First-principles data

Formula  Symmetry  Case  Functional  Result  measured
AgGaGeS4  I-4  -  DFT (r2SCAN)  ρ_calc 3.95 g/cm3; energy relative to the most stable decomposition products 0 meV per atom; cohesive energy 3.59 eV/atom  AgGaGeS4 (Fdd2): density 3.97 g/cm³ (X-ray density, X-ray diffraction)
LiCl  P4_2/mnm  -  DFT (r2SCAN)  ρ_calc 1.65 g/cm3; energy relative to the most stable decomposition products 13 meV per atom; cohesive energy 3.50 eV/atom  LiCl (Fm-3m): density 2.07 g/cm³ (theoretical density); LiCl (NaCl structure, Fm-3m): cohesive energy 3.42 eV per atom
TlSiH2Cl  P2_1/m  -  r2SCAN+rVV10  magnetic moment per atom 0.0 μB/atom  -
RbLiF2  I-42d  -  evGW0 from r2SCAN  evGW0 direct band gap 11.62 eV  -
YAgMgCl6  P312  -  hybrid DFT (HSE06)  calculated E_gap 5.0 eV  -
Tl2Sr(SeO4)2  R-3m  -  DFT (r2SCAN)  clamped-ion dielectric permittivity ε(∞) 3.51; frequency of the softest optical mode at the Brillouin-zone center -59 1/cm; highest optical phonon frequency for q → 0 including the nonanalytic term 918 1/cm  -
Be2AlCN  R3m  -  DFT (r2SCAN)  V/N 8 A^3/atom  -
Ti3Fe4Zn  Im-3m  -  r2SCAN, from the Fermi surface  mean plasma energy ħω_p 4.29 eV  -
OsSbSe  P2_1/c  -  DFT (r2SCAN)  magnetic moment per atom 0.0 μB/atom  -
MnGe3Te4  R3m  -  DFT (r2SCAN)  calculated smallest valence-to-conduction band separation at the same k-point 0.69 eV  -
Th3Ru  Pnma  -  DFT (r2SCAN)  magnetic moment per atom 0.0 μB/atom  -
Tl3CuI4  I-43m  -  r2SCAN+rVV10  V/N 35 A^3/atom  -
Li3BiBrCl5  P1  -  hybrid DFT (HSE06)  calculated smallest valence-to-conduction band separation at the same k-point 4.89 eV  -
KSbTe2  Fdd2  -  hybrid DFT (HSE06)  calculated smallest valence-to-conduction band separation at the same k-point 1.65 eV  -
Cs2CaTa2O7  R-3m  -  DFT (r2SCAN)  electron effective mass m* 0.59 mₑ  -
Y2PSe  P4/mmm  -  DFT (r2SCAN)  enthalpy of formation -2.0 eV/atom  -
PbBiO2Br  P4/mmm  -  r2SCAN, of the electrons alone, at long wavelengths  refractive index n 2.393; birefringence Δn 0.153  -
NaBiS2  R-3m  -  DFT (r2SCAN)  lowest optical phonon frequency 77 1/cm; lowest polar phonon frequency 77 1/cm; spectral width with ε′ < 0 between 30 and 330 cm⁻¹ 82 1/cm  -
Mn2SeS  P-6m2  -  DFT (r2SCAN)  highest hole effective mass in any crystal direction 0.66 mₑ; splitting between the top two valence bands at the VBM 0.00 eV; smallest vertical gap to the next band up among states near the conduction band edge 1.26 eV; closest approach in energy of the top valence band to the next lower band around the VBM 0.00 eV  -
Li6BeO4  Cmcm  temperature: 300, bands: hse06, carriers: holes, doping: 19  strained cells' levels (r2SCAN, without spin-orbit coupling)  valence-band deformation potential 2.5 eV  -
Th3Si4  P-4m2  -  DFT (r2SCAN)  DOS(E_F) 0.71 per eV per atom  -
stannite-type Cu2MnSnS4  -  -  r2SCAN+rVV10  maximum on-site magnetic moment 4.13 μB; μ_0M_s 0.00 T; energy gain of the FM state over the most stable alternative spin configuration -12 meV per magnetic atom  ordered moment 4.28 μB (single crystal, for Mn, 2 K, single-crystal neutron diffraction), saturation moment per atom 0.5875 μB (in a saturating field, 1.4 K, vibrating-sample magnetometry)
CuCo2S4  Fd-3m  -  DFT (PBEsol)  resistivity of a square wire of width 8 nm at room temperature 164.3 uOhm cm  -
LaMg4Cu  P-62m  -  PBEsol, Reuss's bound at 300 K  PBEsol Reuss bulk modulus K_R at room temperature 43.2 GPa  -